D023 zirconium trialuminide in I4/mmm / optB88-vdW / mean atomic volume 17 Å^3/atom [experiment: volume 17.34 Å³/atom (diffraction)]
Na6Si3OS8 in P21/c / r²SCAN+D3 / mean atomic volume 21 Å^3/atom